Simulation summary

* La4Sb2S3 (P-3m1): r²SCAN+D3(BJ) V/N 32 Å³/atom
* FeB-type manganese monoboride, -2% biaxial strain in the (100) plane: r2SCAN V/N 8 Å³/atom; vs expt.: unstrained MnB (Pnma): volume 8.58 Å³/atom (diffraction)
* CaPtBr6 (R-3, No. 148): PBEsol V/N 28 Å³/atom
* K2InF5 (P4/mmm): r2SCAN V/N 19 Å³/atom